First-principles data

At the DFT (r2SCAN) level, BaEu$_5$Ca$_2$Mg$_4$ in I4/mmm shows a volume of 38 Å³/atom. At the WC level, TeO3 in R-3c shows a volume of 12 Å³/atom. Experiment gives TeO3 (R-3c) a volume of 11.27 Å³/atom (diffraction). At the DFT (r2SCAN) level, Nb$_4$B$_2$SnSe in P-6m2 shows a volume of 16 Å³/atom. At the MACE-MPA-0 (machine-learned potential) level, ordered Hf$_{0.5}$Zr$_{0.5}$TaGe in I4mm shows a volume of 19 Å³/atom. According to PET-MAD-S 1.6 (machine-learned potential), ordered ZnGe$_{0.5}$Si$_{0.5}$N$_2$ in I-4 (-1% biaxial strain in the (001) plane) has a volume of 11 Å³/atom. At the DFT-PBEsol level, rocksalt ScN in Fm-3m shows a volume of 11 Å³/atom. Experiment gives it a volume of 10.94 Å³/atom (diffraction). At the SevenNet-l3i5+D3(BJ) (machine-learned potential) level, TiP2O6F2 in P-3m1 (-1.5% biaxial strain in the (0001) plane) shows a volume of 13 Å³/atom. At the DFT-PBEsol level, Ta$_2$TiW$_5$ in Pmm2 shows a volume of 16 Å³/atom. At the PET-OMat-S (machine-learned potential) level, Ga7N3Sb4 in R3 shows a volume of 20 Å³/atom. According to DFT-PBEsol, SnHgS$_2$ in P3m1 (+1.5% uniaxial strain along [11-20]) (remark: doubtful: it relaxed to a cell whose proportions differ from the given one's by over 8%) has a volume of 27 Å³/atom. At the AM05 level, Ti$_2$GaN in R-3m shows a volume of 13 Å³/atom. At the HSE06+D3(BJ) level, CoZnI$_3$Br in P1 shows a volume of 34 Å³/atom.